Simulation summary

ordered LaAs$_{0.5}$Sb$_{0.5}$ (space group C2/m) by PBEsol => volume per atom 31.1 Å3/atom
ZrAl$_2$Si (space group I4/mmm) by r2SCAN => volume per atom 16.6 Å3/atom
PbCl$_3$ (space group Fm-3m) by PET-MAD-S 1.6 (machine-learned potential) => volume per atom 38.8 Å3/atom
Os$_5$Ru$_4$As$_6$ (space group R3) by PBEsol => volume per atom 15.1 Å3/atom
Sc$_3$Au$_3$ZnSn$_2$ (space group Amm2) by HSE06 => volume per atom 20.0 Å3/atom
W2IrRhNi8 (space group P-4m2) by PBEsol => volume per atom 11.5 Å3/atom
ZrW$_2$CrMo$_2$N$_6$ (space group P312) by MS-PBEl => volume per atom 10.1 Å3/atom
TiV$_4$Cr (space group C2/m) by r²SCAN+rVV10 => volume per atom 13.4 Å3/atom
Mn$_2$Fe$_4$Co (space group R3m) by MEAM (force field) => volume per atom 11.9 Å3/atom
Zr$_4$ZnGaC$_2$ (space group P-6m2) by PBEsol => volume per atom 16.6 Å3/atom
Ga$_3$AlP$_2$SbAs (space group P1) by HSE06 => volume per atom 22.9 Å3/atom
ScInW2O8 (space group P-3m1) by PBEsol => volume per atom 17.8 Å3/atom
IrPdCoNiSi$_2$ (space group Pmm2) by OFR2 => volume per atom 12.3 Å3/atom
Sc$_2$GaBN$_4$ (space group P1) by PET-MAD-S 1.6 (machine-learned potential) => volume per atom 11.9 Å3/atom
Li$_3$MnPt$_4$Sn$_4$ (space group P-43m) by SevenNet-l3i5 (machine-learned potential) (remark: not the ground state) => volume per atom 20.0 Å3/atom
monocalcium silicate (space group Cmcm) by WC => volume per atom 9.4 Å3/atom [experiment: CaSiO3 (P-1): volume = 12.56 Å³/atom (diffraction)]